Computed values

## ordered Sn₀.₅Si₀.₅Te [Cm, No. 8]
DFT (r2SCAN) results
cell volume per atom: 29 Å^3/atom

## Li₂ZnNi₂TiO₆ [C2/m, No. 12]
DFT (r2SCAN) results
cell volume per atom: 9 Å^3/atom

## Ca₂HfZrN₄ [I4̄m2, No. 119]
DFT (r2SCAN) results
cell volume per atom: 13 Å^3/atom

## Ag₂MgGeTe₄ [I4̄, No. 82]
DFT (r2SCAN) results
cell volume per atom: 32 Å^3/atom

## InSn2Te2Se [Imm2]
DFT (r2SCAN) results
cell volume per atom: 30 Å^3/atom

## Ba2Pd [P-3m1]
DFT (r2SCAN) results
cell volume per atom: 47 Å^3/atom

## ZnInAl3As4Se [R3m]
hybrid DFT (HSE06) results
cell volume per atom: 24 Å^3/atom

## Nb₂Zn₅Al [P4/mmm, No. 123]
DFT (r2SCAN) results
cell volume per atom: 15 Å^3/atom

## Cd2In6Sn2AsP9 [C2]
r2SCAN+rVV10 results
cell volume per atom: 26 Å^3/atom

## hexagonal neodymium hydroxide
r2SCAN+rVV10 results
cell volume per atom: 9 Å^3/atom

## LaNb2O6 [Pnma]
DFT (r2SCAN) results
cell volume per atom: 13 Å^3/atom

## bixbyite aluminum oxide [Ia3̄, No. 206]
hybrid DFT (HSE06) results
cell volume per atom: 9 Å^3/atom
expt.: Al2O3 (R-3c): volume = 8.49 Å³/atom (diffraction)

## Sr₄Ga₂Al₃Ge₁₈ [P23, No. 195]
DFT (r2SCAN) results
cell volume per atom: 23 Å^3/atom

## Sr₂Bi₂ZnTi₃O₁₂ [C2, No. 5]
DFT (r2SCAN) results
cell volume per atom: 12 Å^3/atom

## LuBiAlTe₃ [P3̄m1, No. 164]
optB88-vdW results
cell volume per atom: 34 Å^3/atom

## Sc₃HfN₄ [C2/m, No. 12]
DFT (r2SCAN) results
cell volume per atom: 11 Å^3/atom

## Ge₂NbN₄ [P6₃/mmc, No. 194]
DFT (r2SCAN) results
cell volume per atom: 12 Å^3/atom

## BaAg9 [P-31m]
DFT (r2SCAN) results
cell volume per atom: 23 Å^3/atom

## Mn₂HF₃ [P2/m, No. 10]
r2SCAN+U results
cell volume per atom: 12 Å^3/atom

## MgGa₆Al₅Nb₃O₂₄ [Cm, No. 8]
r2SCANh results
cell volume per atom: 11 Å^3/atom

## Cu₂CdSiTeSe₃ [Cm, No. 8]
hybrid DFT (HSE06) results
cell volume per atom: 24 Å^3/atom

## CsK₄Ba [P3̄m1, No. 164]
revTPSS results
cell volume per atom: 78 Å^3/atom

## Sc₂TiO₅ [Cm, No. 8]
DFT (r2SCAN) results
cell volume per atom: 13 Å^3/atom

## PrNi₂B₂C [I4/mmm, No. 139]
DFT (r2SCAN) results
cell volume per atom: 11 Å^3/atom

## Li₄MgGa₂ [R3̄m, No. 166]
DFT (r2SCAN) results
cell volume per atom: 17 Å^3/atom

## CsRbLa₂Si₂O₈ [P2₁, No. 4]
DFT (r2SCAN) results
cell volume per atom: 15 Å^3/atom

## ZnIn3N4 [P-43m]
r2SCAN+rVV10 results
cell volume per atom: 15 Å^3/atom

## ScSeBr [Pmmn]
r2SCAN+rVV10 results
cell volume per atom: 27 Å^3/atom

## Zr₄MoTc₇ [P3̄m1, No. 164]
DFT (PBEsol) results
cell volume per atom: 17 Å^3/atom

## MnFeNi2B4 [Imm2]
DFT (r2SCAN) results
cell volume per atom: 8 Å^3/atom

## In₂Sn₅Ir₄Te₆ [P1, No. 1]
DFT (r2SCAN) results
cell volume per atom: 25 Å^3/atom

## ordered Hg₀.₅Cd₀.₅S₂ [P2₁/c, No. 14]
r2SCAN+rVV10 results
cell volume per atom: 21 Å^3/atom